When Al1 C4 Cs2 Ga1 O12 (P-1) is calculated with RS-DDH, the calculated energy band gap is 7.99 eV.
When Cs1 N2 Sb1 (Fd-3m) (at p = 2 GPa) is calculated with vdW-DF-C09, the V/N is 22.3 Å3/atom.
We ran r²SCAN on Co1 Rh5 (P2/m) (++− spin pattern) (remark: doubtful) and found that its total energy relative to the calculation initialised with parallel magnetic moments is 78.68 meV per Co atom.
When Ta5 Zr2 (I4/mmm) is calculated with r²SCAN, the V/N is 19.5 Å3/atom.
We ran MACE-MPA-0 (machine-learned potential) on Ir1 Mg1 Ru1 Ta1 (F-43m) and found that its bulk modulus K is 232 GPa.
Experimentally, C14H14N4O4 (P-1) at ambient pressure has a volume of 9.93 Å³/atom (298 K, diffraction). We ran HSE06+D3(BJ) on C14H14N4O4 (P-1) (at p = 2 GPa) and found that its V/N is 8.4 Å3/atom.
When In4Sb3PS4 (Cm) is calculated with PET-OMAD-S (machine-learned potential), the V/N is 25.1 Å3/atom.
When S7 Te1 W3 Zr1 (P3m1) is calculated with rev-vdW-DF2 (remark: doubtful: the average over energy may be far from the value at the Fermi level itself, and can even change the other way), the DOS near EF (about ±0.4 eV) is 0.166 states/eV per atom.
We ran PET-OMAD-S (machine-learned potential) on BaPdSiGe2 (I4mm) and found that its V/N is 20.5 Å3/atom.
We ran HSE on Co1 La1 Pt1 Sc1 Zn4 (Amm2) and found that its DOS near EF (about ±0.2 eV) is 0.394 states/eV per atom.
When Bi1 Br6 Cd1 Cs1 (P312) is calculated with GGA-PBEsol, the calculated lowest direct band-gap energy E_dir is 3.535 eV.
We ran GGA-PBEsol on Co1 Fe1 Hf1 Si1 (P4222) and found that its magnetic moment is 0.21 Bohr magnetons per atom.
When C8H18P2O4 (C2/m) is calculated with HISS, the calculated lowest direct band-gap energy E_dir is 6.064 eV.
We ran GGA-PBEsol on Ge1 I6 K2 (I4/m) and found that its calculated energy band gap is 0.32 eV.
When Rh2Pt3 (R-3m) is calculated with PET-OMat-S (machine-learned potential), the lowest q = 0 optical phonon frequency ν_opt (minus sign if imaginary) is 45.15 1/cm.
When BaSrAu2Si2 (P-6m2) is calculated with PET-OMAD-S (machine-learned potential), the V/N is 24.8 Å3/atom.
When carbon diselenide (Pa-3) is calculated with LDA, the formation enthalpy is 1.53 eV per atom.
When Cr1 Mo2 N4 Ru1 (P3m1) (P3m1-ordered, unlike-pair fraction 9%) is calculated with r2SCAN+rVV10, the DOS near EF (about ±0.4 eV) is 0.617 states/eV per atom and the energy relative to the P-3m1 ordering with 18% unlike pairs is 78.17 meV atom⁻¹.
When Zr4Nb5 (P-3m1) is calculated with HSE, the formation enthalpy is 0.13 eV per atom.
When Ti (P63/mmc) is measured, the band gap is 0 eV (a metal, no gap). We ran r2SCAN+SOC on titanium (Cccm) and found that its calculated energy band gap is 0.00 eV.
When Pb2 S1 Sn1 Te2 (C2/c) is calculated with HSE12, the calculated energy band gap is 0.62 eV.
We ran Stillinger-Weber (force field) on Hg2 S4 Te1 Zn3 (Imm2) (ε_biax = +0.8% in the (001) plane) and found that its V/N is 23.5 Å3/atom.
We ran LDA on CrIr3 (P63/mmc) and found that its magnetic moment is 0.00 Bohr magnetons per atom.
When Ba1 Cu1 Ge2 Zn1 (I-4m2) is calculated with HSE, the DOS near EF (about ±0.2 eV) is 0.239 states/eV per atom, the modulus of rigidity (Hill average) is 45.79 GPa, the isotropic Young's modulus in the Voigt–Reuss–Hill (VRH) scheme is 110.5 GPa, the single-crystal elastic constant C11 is 118.8 GPa, the single-crystal elastic constant C12 is 31.18 GPa and the single-crystal elastic constant C13 is 39.64 GPa.
When Br6 Cs1 Mo1 (R-3m) is calculated with GGA-PBEsol, the V/N is 32.7 Å3/atom.
In the lab, unstrained V (Im-3m) shows a volume of 13.83 Å³/atom (298 K, diffraction). When bcc vanadium metal (ε_biax = -2% in the (111) plane) is calculated with AM05, the V/N is 12.8 Å3/atom.
When Ir7 Zr1 (Fm-3m) (+2% uniaxial strain parallel to [110]) is calculated with GFN1-xTB (tight binding), the V/N is 16.6 Å3/atom.
We ran GGA-PBEsol on Sr2Pt3Ag4 (Fmmm) and found that its DOS near EF (about ±0.2 eV) is 0.324 states/eV per atom.
We ran r2SCAN+D3(BJ) on PdHF6 (C2/m) and found that its formation enthalpy is -1.23 eV per atom.
When Co5 Fe1 Mg2 (I4/mmm) is calculated with PBEsol+DMFT, the largest long-lived d-shell local moment in the paramagnetic state is 2.192 μ_B and the largest instantaneous d-shell moment m_inst is 2.528 μ_B.
When dimagnesium silicate (P-3m1) (-2.4% biaxial strain in (0001), no Poisson relaxation) is calculated with PBEsol+D3(BJ), the hole eff. mass (directional harmonic avg.) is 3.443 m_e.
When silver aluminium oxide (R3m) is calculated with MACE-MPA-0 (machine-learned potential), the formation enthalpy is -1.70 eV per atom.